monoclinic Ba2SeS2 [C2/m]; DFT (LDA); volume 29.0 Å³ per atom
hexagonal Na3P [P63/mmc]; DFT (LDA); volume 21.9 Å³ per atom; vs measured: volume = 23.32 Å³/atom (165 K, diffraction)
monoclinic Ca4TaNbN6 [C2]; DFT-r2SCAN; density 4.673 g/cm³; mean distance to the nearest neighbour 2.102 Å; lattice constant a 10.33 Å; lattice constant b 6.730 Å; lattice constant c 5.933 Å; β of the conventional cell 116.8 °
orthorhombic CaAgZn2Al [Imm2]; HISS; density of states within about 0.2 eV of the Fermi level 0.409 states/eV per atom
CdGaAsTe [R3m]; DFT-r2SCAN; density 5.621 g/cm³; mean distance to the nearest neighbour 2.591 Å; lattice constant a 4.241 Å; lattice constant c 21.89 Å; mean distance from the Te site to its 4 nearest neighbours 2.753 Å
trigonal VTaNbC3 [P-3m1], on the lattice of TiTaNbC3; DFT-r2SCAN; density of states within about 0.4 eV of the Fermi level 0.429 states/eV per atom
tetragonal CdZn3O4 [P-4m2]; TM (remark: doubtful: the gap is so narrow that the bands may be crossed or inverted); calculated band gap 0.14 eV; vs measured: CdZn3O4 (alloy, P63mc): band gap = 2.46 eV (film, near-band-edge luminescence)
tetragonal Ga2AlPAs2 [I-4m2], at 2 GPa; DFT-PBEsol; calculated band gap 1.31 eV
orthorhombic K2TlCl3 [Immm]; DFT-HSE06; formation energy -1.75 eV per atom
orthorhombic manganese aluminum germanide [Pnma]; DFT-HSE06; calculated smallest direct gap 2.000 eV
tetragonal ZrNi2Si2 [I4/mmm]; DFT-r2SCAN; formation energy -0.85 eV per atom
NaCl-type magnesium selenide, +3.6% uniaxial strain along [001]; DFT-r2SCAN; volume 20.9 Å³ per atom
orthorhombic Mg5CdTeS2Se3 [Pmm2]; revTPSS; electron effective mass 0.29 electron masses
tetragonal CsMg4PAs2 [P4/mmm]; DFT (LDA); volume 24.6 Å³ per atom
tetragonal Rh2ZnGa [P4/mmm]; PET-MAD-S 1.6 (machine-learned potential) (remark: without LO-TO splitting); highest zone-center phonon 235 cm⁻¹
trigonal Ir2Ni [P-3m1], +1% uniaxial strain along [11-20]; r2SCAN+rVV10; density of states within about 0.2 eV of the Fermi level 1.087 states/eV per atom; mean Fermi velocity 4.469 10⁵ m/s; spin polarisation near the Fermi level -22.70 %; largest spin moment on one atom 0.524 μB; energy relative to the unstrained cell 2.002 meV/atom; uniaxial stress, positive in tension 4.789 GPa
TiSi [P4/mmm]; DFT-r2SCAN (remark: without LO-TO splitting); highest zone-center phonon 367 cm⁻¹
trigonal BaSr2CaTa2O9 [P-3m1]; DFT-PBEsol; formation energy -3.09 eV per atom
Cu2ZnSiS2Se2 [Fmm2], at 4 GPa; DFT-HSE06; lattice constant a 7.438 Å; lattice constant b 7.585 Å; lattice constant c 10.71 Å; density 4.865 g/cm³; mean distance to the nearest neighbour 2.226 Å; shortest distance from Si to its first shell of neighbours 2.140 Å
rhombohedral Al3B2As5 [R3m]; PET-OMat-S (machine-learned potential) (remark: without LO-TO splitting); highest zone-center phonon 657 cm⁻¹
tetragonal CoAuSn [I4/mmm]; DFT-r2SCAN; density 12.18 g/cm³; mean distance to the nearest neighbour 2.655 Å; lattice constant a 4.052 Å; lattice constant c 12.44 Å; mean distance from the Co site to its 12 nearest neighbours 2.728 Å
monoclinic NaSr2AcTeSe3 [Pm]; DFT-PBEsol; longitudinal speed of sound in a polycrystal 3.715 km/s; transverse speed of sound in a polycrystal 2.127 km/s; elastic Debye temperature 223.9 K
monoclinic platinum silicide [C2/m]; DFT-PBEsol (remark: without LO-TO splitting); highest zone-center phonon 356 cm⁻¹
tetragonal NbRh2Al3 [P4/mmm]; DFT (LDA); density of states within about 0.2 eV of the Fermi level 0.376 states/eV per atom; shear modulus (Hill average) 95.19 GPa; Young's modulus (Hill average) 245.8 GPa; elastic constant C11 323.6 GPa; elastic constant C12 134.5 GPa; elastic constant C13 148.2 GPa
2H-cuprous aluminate [P6_3/mmc], -0.8% biaxial strain in the (10-10) plane; HSEsol; volume 9.6 Å³ per atom; vs measured: unstrained CuAlO2 (P63/mmc): volume = 9.99 Å³/atom (diffraction)
tetragonal RuSi2 [I4/mcm]; HSEsol; density of states within about 0.2 eV of the Fermi level 0.337 states/eV per atom
TaMoInC [P-6m2]; DFT-HSE06; formation energy -0.27 eV per atom
monoclinic VWCN [Pm]; MACE-MPA-0 (machine-learned potential); lowest optical phonon at the zone centre (negative if imaginary) 118.7 cm⁻¹
monoclinic HfPt2S2Se4 [Cm]; rVV10; bulk modulus 41 GPa
hexagonal Mg6PdIn2 [P-62m]; MS1; calculated band gap 0.00 eV
orthorhombic Ni3S [Cmcm], +4.5% biaxial strain in the (001) plane; DFT-PBEsol; lowest optical phonon at the zone centre (negative if imaginary) -61.45 cm⁻¹
tetragonal Cd5SSe4 [I-4]; DFT-PBEsol; volume 27.4 Å³ per atom